Within HSE, rock-salt TaC in Fm-3m is found to have an average DOS within approximately ±0.4 eV of the Fermi level of 0.255 states/eV per atom. Within r²SCAN+rVV10, the (010) surface of Ca2AlGeAs in P21/m (12.7 Å thick layer) is found to have an ionization potential (IP) of 3.8 eV. Within GGA-PBEsol, MnFe3PtPd in Pmm2 (remark: doubtful: a reported test of magnetic order or of stability may not show what is said of it) is found to have a total magnetic moment per atom of 1.0 μB per atom. As measured, Ag2BiO3 (Pnn2) has an optical gap of 1.25 eV (roughly, at an unstated temperature, by spectroscopic ellipsometry, on a polycrystal). Ag2BiO3 in Pnn2 was studied in OFR2, where its calculated width of the largest electronic gap close to E_F equals 0.916 eV and its calculated energy gap between occupied and unoccupied states equals 0.790 eV. Within GGA-PBEsol, Ni2Cu7 in P-31m is found to have a c33 of 324.6 GPa, a c44 of 58.50 GPa, a Poisson's ratio (Voigt–Reuss–Hill average) of 0.333, a longitudinal wave speed c_L in a polycrystal of 5.413 km/s, a polycrystalline shear wave velocity of 2.706 km/s and a Debye temperature derived from elastic moduli of 405.9 K. Within r²SCAN+rVV10, the (100) surface of CaNi2SiAs in I4mm (7.9 Å film) is found to have an E_vac − E_F of 4.2 eV. Measurements on Fe0.3333Co0.3333Ni0.3333 (alloy, Fm-3m) find a saturation moment per atom of 1.7 μB (5 K, SQUID magnetometry). Within r²SCAN, FeCoNi in Pnma is found to have a total magnetic moment per atom of 1.7 μB per atom. The (11-20) surface of SrCaNF in R3m (9.0 Å thick layer) was studied in r²SCAN-L, where its ionization potential (IP) equals 2.5 eV. In experiments on Fe3Ge (Pm-3m), the ordered moment is 2.2 μB (for Fe, magnetization and Mossbauer spectroscopy). Within OFR2, Fe3Ge in Fm-3m is found to have an average DOS within approximately ±0.4 eV of the Fermi level of 0.869 states/eV per atom, a spin polarization near E_F of -32.91 % and a largest local magnetic moment (spin contribution) of 2.529 Bohr magnetons. The (010) surface of Mn2Ag2AlS6 in C2/m (15.2 Å film) was studied in HSE, where its calculated energy gap equals 0.0 eV. Within r²SCAN, a neutral Ga vacancy (site 6 of 7) in Ga7AlTe4Se4 in P3m1 (48-atom host supercell, chemical potentials taken from the elemental phases) (remark: doubtful: it includes the strain energy of another functional's geometry) is found to have an energy of formation of 1.8 eV. Within HSE, MoCo2Ni in Fmmm is found to have a calculated energy gap of 0.0 eV. Within r²SCAN, a Si-for-C substitution in Cr23C6 in Fm-3m (site fraction 1/6) is found to have a unit-cell parameter a of 10.61 Å, an average bond length at the dopant site (8 nearest neighbors) of 2.258 Å and a relative change in volume per atom of 3.765 %. Within r²SCAN, LiTlZnSe2 in C2/m is found to have a formation enthalpy of -0.9 eV atom⁻¹. Within HISS, a (100) film of Ti2RuSi2 (about 9 Å thick (on the ordered crystal's own axes), with Hf for the outermost Ti) is found to have a calculated energy gap of 0.0 eV. Within GGA-PBEsol, the (11-20) surface of CsRbZn2P2 in P-3m1 (8.1 Å thick layer) is found to have a CBM depth below vacuum of 2.0 eV.